Calculated properties

CdHgZnSe3 (P3m1, trigonal) by MACE-MPA-0 (machine-learned potential) => shear modulus (Hill average) 14.83 GPa, Young's modulus (Hill average) 39.94 GPa, elastic constant C11 65.69 GPa, elastic constant C12 31.51 GPa, elastic constant C13 28.92 GPa, elastic constant C33 80.80 GPa
V8Nb (I4/mmm, tetragonal) by r²SCAN => calculated band gap 0.0 eV
CuAlTe2 (Pmm2, orthorhombic) by GGA-PBEsol => energy relative to the I-42d order 6.673 meV/atom
GeSi2O6 (C222, orthorhombic), -0.8% isotropic strain within the (001) plane by r²SCAN => mean electron effective mass 0.54 m_e
Ca4GaTaO8 (Cmmm, orthorhombic) by GGA-PBEsol => calculated band gap 3.6 eV
CsLaGe2O6 (P4/mmm, tetragonal) by r²SCAN => volume 12 Å³/atom
MgLaYAl (P-43m, cubic) by optB88-vdW => volume 27 Å³/atom
TiWCo6 (Fm-3m) by vdW-DF2 => volume 12 Å³/atom
CdZrO3 (Pnma), at 20 GPa by r²SCAN => calculated band gap 3.7 eV
MnFe4Pt3Ni4 (Pmmm, orthorhombic) by GGA-PBEsol => longitudinal speed of sound in a polycrystal 5.172 km/s, transverse speed of sound in a polycrystal 2.799 km/s, elastic Debye temperature 404.3 K
CH4N2O (P21212) by HISS => calculated band gap 7.7 eV
TaCu3Al (Cmcm, orthorhombic) by MACE-MPA-0 (machine-learned potential) (remark: doubtful: it relaxed to a cell whose proportions differ from the given one's by over 8%) => formation energy 0.0 eV/atom
stannite Cu2CdSiTe4 by GGA-PBEsol => hole mass (harmonic mean over directions) 0.126 m_e, shear modulus (Hill average) 22.94 GPa, Young's modulus (Hill average) 60.54 GPa, elastic constant C11 76.21 GPa, elastic constant C12 46.74 GPa
MgFeIr2 (Fm-3m) by HSE (remark: doubtful: it includes the strain energy of another functional's geometry) => formation energy -0.4 eV/atom
CePtSi (P63/mmc), on the lattice of CeNiSi by HSE => calculated band gap 0.0 eV; vs measured: unstrained CePtSi (I41md): band gap 0 eV (a metal, no gap)
In2Zr2Se3S3 (Pm, monoclinic), +1% isotropic strain within the (001) plane by GGA-PBEsol => density of states within about 0.2 eV of the Fermi level 0.575 states/eV per atom, energy relative to the unstrained cell 0.910 meV/atom, mean in-plane stress, positive in tension 0.536 GPa